DFT-HSE06 run on orthorhombic AlNaF4 (Cmcm, No. 63) finished: computed energy gap = 8.77 eV
DFT-HSE06 run on tetragonal Mg2Ag3F7 (I4/mmm, No. 139) finished: computed energy gap = 3.60 eV
DFT-HSE06 run on monoclinic SrGe3Br6 (Cc, No. 9) finished: computed energy gap = 0.37 eV
DFT-HSE06 run on Lu2HgF8 (Cmcm) finished: computed energy gap = 5.36 eV
r²SCAN+rVV10 run on CsKSe (P63/mmc) finished: computed energy gap = 2.84 eV
DFT-PBE run on hexagonal ordered W0.5Mo0.5C (P-6m2, No. 187) finished: computed energy gap = 0.00 eV [experiment: band gap 0 eV (hexagonal, a metal, no gap)]
PBE0 run on KSc(SO4)2 (Cm) finished: computed energy gap = 6.06 eV
r²SCAN+rVV10 run on triclinic CmWO3N (P-1, No. 2) finished: computed energy gap = 2.71 eV
DFT-HSE06 run on cubic In2RbCsI6 (Fm-3m, No. 225) finished: computed energy gap = 0.00 eV
r²SCAN+D4 run on orthorhombic AlOCl (Pmmn, No. 59) finished: computed energy gap = 6.71 eV
DFT-HSE06 run on KCu2VS4 (Ama2) finished: computed energy gap = 2.11 eV
DD-r²SCANH with spin-orbit coupling run on orthorhombic YLuO2I2 (Pmma, No. 51) finished: computed energy gap = 4.90 eV
DFT-PBE run on orthorhombic Na2CsBO3 (Pmmn, No. 59) finished: computed energy gap = 1.81 eV
r²SCANh run on rhombohedral TaInSr2O6 (R-3, No. 148) finished: computed energy gap = 5.87 eV [experiment: TaInSr2O6 (P21/c): band gap 3.84 eV (powder, diffuse reflectance)]
DFT-r2SCAN run on cubic BeSc3C (Pm-3m, No. 221) finished: computed energy gap = 0.00 eV
G0W0 with spin-orbit coupling run on orthorhombic HfRb2O3 (Cmcm, No. 63) finished: computed energy gap = 5.96 eV